Simulation summary

K2Mg3S4 (space group P2/c) | r2SCAN | volume per atom: 25 Å^3/atom
orthorhombic Al2 Fe3 Si4 (space group Cmcm, No. 63) | r2SCAN | volume per atom: 12 Å^3/atom; vs observed: volume = 12.81 Å³/atom (293 K, diffraction)